Computed values

| Compound | Space group | Case | experiment | Method | Remark | Result |
|---|---|---|---|---|---|---|
| SnHgAg2S4 | I-42m | [001] axis strained uniaxially by -1% | unstrained SnHgAg2S4 (wurtzite-stannite, Pmn21): band gap 1.32 eV | HISS | - | theoretical smallest direct gap 1.530 eV; energy relative to the unstrained cell 0.249 meV/atom; uniaxial stress, positive in tension -0.321 GPa |
| K4SiGeP4 | I222 | [001] axis strained uniaxially by +1% | - | HISS | - | theoretical smallest direct gap 2.544 eV |
| V2ScYO8 | I-4 | - | - | DFT-HSE06 | - | theoretical smallest direct gap 4.143 eV |
| LaSeF | R-3m | - | LaSeF (P4/nmm): band gap 2.2 eV | DFT-HSE06 | - | theoretical smallest direct gap 3.418 eV |
| Sn2Zn2As3Sb | C2 | -2.4% biaxial strain parallel to (001) | - | DFT-HSE06 | - | theoretical smallest direct gap 0.545 eV; energy relative to the unstrained cell 10.72 meV/atom; mean in-plane stress, positive in tension -2.664 GPa |
| Y2Se2Te | Immm | - | - | HSE12 | - | theoretical smallest direct gap 2.891 eV |
| Ga3P2As | Pmn21 | on the lattice of Al3P2As | - | SOGGA11-X | - | theoretical smallest direct gap 3.746 eV |
| SeS2 | C2 | [010] axis strained uniaxially by +0.5% | - | PBEsol+D3 | - | theoretical smallest direct gap 1.732 eV |
| Be4CdTe5 | I-4m2 | - | - | DFT (LDA) | - | theoretical smallest direct gap 1.577 eV |
| Hf3Ba4O10 | I4/mmm | 2 GPa | - | r2SCAN0 | - | theoretical smallest direct gap 6.437 eV |
| K2LiAlH6 | Fm-3m | +0.8% biaxial strain in the (001) plane | - | TASK | - | theoretical smallest direct gap 5.353 eV |
| GaTe | R-3m | [11-20] axis strained uniaxially by -0.75% | GaTe (P63/mmc): smallest direct gap 1.45 eV (film, optical transmission) | rev-vdW-DF2 | doubtful: the gap is so narrow that the bands may be crossed or inverted | theoretical smallest direct gap 0.442 eV |
| SnHfS4 | I-4 | - | - | TASK | - | theoretical smallest direct gap 2.532 eV |
| wurtzite ZnSe | - | [11-20]–[1-100] shear strain: +3.6% | unstrained ZnSe (wurtzite, P63mc): band gap 2.8 eV | DFT-HSE06 | - | theoretical smallest direct gap 2.381 eV |
| Ga2O3 | R-3 | in the Al2O3 lattice | unstrained Ga2O3 (β, monoclinic, C2/m): smallest direct gap 4.76 eV | SCAN+rVV10 | - | theoretical smallest direct gap 4.805 eV |
| B1 CdSe | - | 0.5 GPa | CdSe (hexagonal, P63mc) at ambient pressure: band gap 1.7 eV | DFT-HSE06 | doubtful | theoretical smallest direct gap 1.853 eV |
| HgCd3Te4 | Pm | - | Cd0.75Hg0.25Te (alloy, F-43m): optical gap 1.15 eV (film, electrodeposited as x = 0.72, annealed at 300 C with Hg loss, optical absorption) | GW (G0W0 from PBEsol) | - | theoretical smallest direct gap 0.739 eV |
| Zn3MgS4 | P-43m | - | Zn0.75Mg0.25S (alloy, P63mc): band gap 3.95 eV (film, 300 K, optical transmission) | DFT-HSE06 | - | theoretical smallest direct gap 3.583 eV |
| zincblende ZnS | - | -0.8% biaxial strain parallel to (110) | unstrained ZnS (sphalerite, F-43m): band gap 3.6 eV | DFT-r2SCAN | - | theoretical smallest direct gap 2.715 eV |
| CuBa4NaC2O10 | I-42m | 6 GPa | - | DFT-HSE06 | - | theoretical smallest direct gap 3.672 eV |
| AlIn2Sc2N5 | R-3m | - | - | DFT (LDA) | - | theoretical smallest direct gap 1.897 eV |
| AlIn3P4 | P-43m | -1% uniaxial strain along [111] | AlIn3P4 (alloy, P63mc): band gap 2.05 eV (nanostructure, 300 K, cathodoluminescence) | GLLB-SC | - | theoretical smallest direct gap 2.253 eV |
| Rb2LiSb | F-43m | - | - | DD-RSH-CAM | - | theoretical smallest direct gap 1.718 eV |
| Ag2BaSe2 | I4/mmm | in the BaAg2S2 lattice | - | DSH | - | theoretical smallest direct gap 1.843 eV |
| HfCdF6 | Fm-3m | - | - | DD-RSH-CAM | - | theoretical smallest direct gap 13.19 eV |
| BaCaCdSe3 | Cmcm | - | - | TASK | - | theoretical smallest direct gap 3.204 eV |
| Cs2Cu2Cl2IBr | Amm2 | - | - | DFT-HSE06 | - | theoretical smallest direct gap 3.304 eV |
| scheelite-type YAsO4 | I41/a | - | - | r2SCANh | - | theoretical smallest direct gap 6.019 eV |
| MgSeO4 | I-4 | - | - | DFT-HSE06 | - | theoretical smallest direct gap 6.271 eV |
| BiMgBaF | P4/nmm | +2% biaxial strain parallel to (001) | unstrained BiMgBaF (LaOAgS-type (1111) tetragonal, P4/nmm): band gap 0.9 eV (powder, diffuse reflectance) | MN15-L | - | theoretical smallest direct gap 0.962 eV |
| Ga2InScN4 | P3m1 | 4.5 GPa | - | CAM-B3LYP | - | theoretical smallest direct gap 5.317 eV |
| ZnAu2SiTe4 | I-42m | - | - | r2SCANh | - | theoretical smallest direct gap 0.327 eV |